{"formula": "Sr₄Sb₂N", "case": "(100) thin film, ≈10-Å-thick layer, indices in the ordered crystal's lattice basis", "xc": "DFT-HSE06", "calculated band gap [eV]": 0.00}
{"formula": "NiPdGe₂", "sg": "Pmn2₁, orthorhombic", "xc": "SG4", "remark": "doubtful: it includes the strain energy of another functional's geometry", "energy of mixing from NiGe and PdGe in the Pnma structure [meV/atom]": 39.72}
{"formula": "Bi₃InSe₆", "sg": "Cm, monoclinic", "case": "germanium at the bismuth position (site 1 of 3), 1/9 substitution", "xc": "r2SCAN+D3(BJ)", "remark": "doubtful: the moment doesn't fit the electron count, so bands are partly filled on this k-mesh", "calculated widest gap near the Fermi level [eV]": 0.525, "calculated gap between filled and empty levels [eV]": 0.000, "experimental value": "Bi1.5In0.5Se3 (alloy, R-3m): band gap = 0.6 eV (film, optical)"}
{"formula": "Zn₂SSe", "sg": "Cm, monoclinic", "case": "neutral selenium self-interstitial, supercell size: 24 atoms", "xc": "DFT-PBEsol", "calculated widest gap near the Fermi level [eV]": 1.015, "calculated gap between filled and empty levels [eV]": 1.015}
{"formula": "UFe₂B₆", "sg": "Immm, orthorhombic", "case": "neutral iron monovacancy, supercell size: 27 atoms", "xc": "DFT-r2SCAN", "density of states within about 0.4 eV of the Fermi level [states/eV per atom]": 0.472, "spin polarisation near the Fermi level [%]": 17.53, "net spin moment of the cell [μB]": 11.41, "largest spin moment on one atom [μB]": 1.848}
{"formula": "Zn₈SSe₄Te₃", "sg": "Pm, monoclinic", "case": "neutral zinc monovacancy (site 6 of 8), vs. pure elements, 32 atoms/cell", "xc": "DFT-PBEsol", "remark": "doubtful", "defect formation energy [eV]": 2.66}
{"formula": "Ti₂Cr₂AlC₃ MAX phase", "xc": "BLYP", "remark": "doubtful: it includes the strain energy of another functional's geometry", "energy of formation [eV per atom]": -0.54}
{"formula": "CrNiGe", "sg": "Cmcm, orthorhombic", "xc": "DFT-r2SCAN", "density of states within about 0.4 eV of the Fermi level [states/eV per atom]": 0.498, "largest spin moment on one atom [μB]": 3.127}
{"formula": "Ba6Zn2HgIn3", "sg": "Immm", "xc": "DFT-HSE06", "volume [Å³ per atom]": 37.6}
{"formula": "stannite-type copper cobalt tin sulfide", "case": "lead at the copper position, 1/8 substitution", "xc": "DFT-r2SCAN", "remark": "doubtful", "net spin moment of the cell [μB]": 0.003, "largest spin moment on one atom [μB]": 2.242}
{"formula": "La₂FeAlO₆", "sg": "R-3, rhombohedral", "case": "neutral oxygen monovacancy, supercell size: 40 atoms", "xc": "DD-r2SCANH", "remark": "not the ground state; doubtful: the k-mesh, or the interpolation on it, may be too coarse", "calculated gap between filled and empty levels [eV]": 0.445}
{"formula": "Ba2InGaO5", "sg": "Ima2", "case": "Hg substituting for Ga, 1 in 4", "xc": "DFT-HSE06", "remark": "doubtful: the run may have ended in a false, metastable or unconverged electronic or spin state", "calculated widest gap near the Fermi level [eV]": 2.787, "calculated gap between filled and empty levels [eV]": 0.000, "net spin moment of the cell [μB]": 0.500, "largest spin moment on one atom [μB]": 0.157}
{"formula": "HfSn2PtSe8", "sg": "P3m1", "case": "Ga substituting for Sn (site 1 of 2), 1 in 6", "xc": "rev-vdW-DF2", "substitution energy [eV]": 0.33}
{"formula": "Zr6C3N", "sg": "C2", "xc": "DFT-r2SCAN", "transverse speed of sound in a polycrystal [km/s]": 4.226, "elastic Debye temperature [K]": 558.7}
{"formula": "CaFeNiSi₂", "sg": "I-4m2, tetragonal", "case": "(100) slab, 5.8 Å thin film", "xc": "DFT-r2SCAN", "surface energy [J/m²]": 1.56}
{"formula": "Ga2AlAsSb2", "sg": "P1", "xc": "DFT-PBEsol", "median energy of the optical transitions [eV]": 3.164}